DFT results

Formula & Symmetry & Case & Method & Remark & Result & measured \\
\hline
Ti$_4$S$_5$Te$_3$ & #156 & +1.2% strain applied along the [11$\bar{2}$0] axis & MS1 & - & density of states within about 0.4 eV of the Fermi energy 0.438 states/eV per atom & - \\
CaO & #221 & - & PET-OMAD-S (machine-learned potential) & - & energy difference ΔE vs. the rock salt (B1) structure 460.2 meV/atom & - \\
Mg$_5$ZnO$_6$ & #164 & - & hybrid DFT (HSE06) & - & computed band gap 5.36 eV & - \\
BaS$_3$ & #41 & -1.2% strain applied along the [010] axis & PBEsol+D3(BJ) & - & computed band gap 0.96 eV & BaS3 (P-421m): band gap 2.51 eV (nanostructure, diffuse reflectance) \\
rock-salt SrS & - & +0.8% strain applied along the [111] axis & hybrid DFT (HSE06) & - & computed band gap 3.46 eV & unstrained SrS (face-centred cubic, Fm-3m): band gap 4.3 eV \\
CaTlInBrCl$_3$ & #8 & - & DFT (PBEsol) & - & mean high-frequency relative permittivity 3.915; directionally averaged long-wavelength refractive index 1.979 & - \\
LiRh2Al & Fm-3m & - & optB86b-vdW & - & formation energy -0.64 eV per atom & - \\
Fe$_5$Ga & #12 & +2.4% strain applied along the [010] axis & PBEsol+SOC & - & density of states within about 0.2 eV of the Fermi energy 0.587 states/eV per atom; largest local magnetic moment (spin contribution) 2.342 μ_B; magnitude of the largest atomic orbital magnetic moment 0.062 μ_B & - \\
ErMnCo4 & F-43m & - & SevenNet-0 (machine-learned potential) & - & V/N 13.5 Å³/atom & - \\
La$_4$Si$_3$GeO$_{14}$ & #6 & - & DFT (PBEsol) & - & computed minimum direct band gap 4.504 eV & - \\
NaBaLaWO6 & F-43m & - & DFT (PBEsol) & - & V/N 15.5 Å³/atom & - \\
MgPdGa & #187 & - & hybrid DFT (HSE06) & - & lowest zone-center optical phonon frequency (negative if imaginary) 76.57 cm-1 & - \\
Pb$_3$CdS$_2$Se$_2$ & #160 & -1.5% strain applied along the [11$\bar{2}$0] axis & DFT (r2SCAN) & - & V/N 26.2 Å³/atom & - \\
trigonal Zr₂SSeTe₂ & P3m1, No. 156 & -1% strain applied along the [112̄0] axis & HSE06+D3(BJ) & - & computed band gap 0.00 eV & - \\
MgCd2Hg2Se5 & R3m & - & hybrid DFT (HSE06) & - & computed minimum direct band gap 0.856 eV & - \\
Al$_3$GaN$_2$As$_2$ & #38 & - & DFT (LDA) & - & formation energy -0.63 eV per atom & - \\
rutile RuO$_2$ & - & - & WC & - & density of states within about 0.4 eV of the Fermi energy 0.701 states/eV per atom & - \\
SrPtO$_3$ & #63 & - & r2SCAN+D3(BJ)-ATM & - & lowest zone-center optical phonon frequency (negative if imaginary) 108.2 cm-1; mean high-frequency relative permittivity 6.569; directionally averaged long-wavelength refractive index 2.563 & - \\
Cu6SnWSe4S4 & Imm2 & - & r2SCAN+SOC & - & computed minimum direct band gap 0.507 eV & - \\
Cd$_3$S$_2$Se & #115 & - & RS-DDH & - & computed minimum direct band gap 1.956 eV & - \\
CaAgSi$_3$ & #107 & - & rev-vdW-DF2 & - & density of states within about 0.2 eV of the Fermi energy 0.220 states/eV per atom & - \\
GaAl5P5As & Cm & - & DFT (PBEsol) & - & lowest zone-center optical phonon frequency (negative if imaginary) 79.49 cm-1; mean high-frequency relative permittivity 8.897; directionally averaged long-wavelength refractive index 2.983 & - \\
V$_2$AlZn$_2$ & #1 & - & PET-OMat-S (machine-learned potential) & - & V/N 14.3 Å³/atom & - \\
Hf$_2$Pt$_2$Se$_7$Te & #156 & 8 GPa & vdW-DF3-opt1 & without LO-TO splitting & highest Γ-point phonon frequency 244 cm-1 & - \\